First-principles data

At the DFT-HSE06 level, SrYCuSTe2 (space group Cmcm) shows a computed E_gap of 1.34 eV.

At the v2-sregTM level, Sc3Ir2Zn (space group P4/mmm) shows a computed E_gap of 0.00 eV.

At the PBEsol+DMFT level, Zr3PtPd2Al3 (space group P-62m) shows a computed E_gap of 0.00 eV.

According to r²SCAN+SOC, Hf3ZrZn2In5 (space group Pm) has a computed E_gap of 0.00 eV.

At the HISS level, Ti2VGe2 (space group P4/mbm) shows a computed E_gap of 0.00 eV.

According to DFT-HSE06, the Ta2Rh2In (001) surface (space group I4/mmm) (8.4 Å film) has a computed E_gap of 0.00 eV.

According to DFT-HSE06, the (110) surface of HgSnBi2 (space group Fm-3m) (5.4 Å film) has a computed E_gap of 0.00 eV.

According to N12, a thin (100)-oriented layer of Ba2MgF6 (about 8 Å thick (on the ordered crystal's own axes), with Br for the outermost F) has a computed E_gap of 4.31 eV.

At the HISS level, SrAg2Zn2 (space group P4/nmm) shows a computed E_gap of 0.00 eV.

At the DFT-HSE06 level, the Ti3Cu4Al2 (11-20) surface (space group P-3m1) (4.2 Å film) shows a computed E_gap of 0.00 eV.

According to HSE06@PBE, ordered Sn0.25Ge0.25Si0.5O2 (space group P1) has a computed E_gap of 5.40 eV.

According to HISS, the LaTeO4F (010) surface (space group C2/m) (7.6 Å film) has a computed E_gap of 6.11 eV.

According to DFT-HSE06, NbAg2 (space group P6/mmm) has a computed E_gap of 0.00 eV.

At the DFT-PBEsol level, the CdIn2GeAs4 (100) surface (space group I-42m) (6.0 Å film) shows a computed E_gap of 0.45 eV.

At the DFT-HSE06 level, the Ba2Cd (110) surface (space group I4/mmm) (11.9 Å film) shows a computed E_gap of 0.00 eV.

According to HSEsol, TaRuAu (space group I4mm) has a computed E_gap of 0.32 eV.

At the DFT-HSE06 level, the Sc2InN3 (100) surface (space group Pmmn) (9.6 Å film) shows a computed E_gap of 0.99 eV.

According to DFT-HSE06, a thin (110)-oriented layer of CaMgYZn (about 10 Å thick, with Ba for the outermost Ca) has a computed E_gap of 0.00 eV.

According to DFT-HSE06, a (100) film of Pd2ZnIn2 (about 10 Å thick (on the ordered crystal's own axes), with Tl for the outermost In) has a computed E_gap of 0.00 eV.

At the DFT-HSE06 level, Hg3BiI3 (space group Pm) shows a computed E_gap of 0.19 eV.

Measurements on bulk CsIO3 (R3m) find a band gap of 4.2 eV (powder). According to DFT-r2SCAN, the (110) face of CsIO3 (cesium iodate) (space group Pmn2_1) (15.0 Å film) has a computed E_gap of 3.64 eV.

According to DFT-HSE06, the BaPtIn2 (110) surface (space group Cmcm) (8.4 Å film) has a computed E_gap of 0.00 eV.

According to DFT-PBEsol, the (101) surface of Mg5Pt3 (space group I4/mcm) (4.7 Å film) has a computed E_gap of 0.00 eV.

According to PBEsol+DMFT, CaRuCoAs2 (space group I-4m2) has a computed E_gap of 0.00 eV.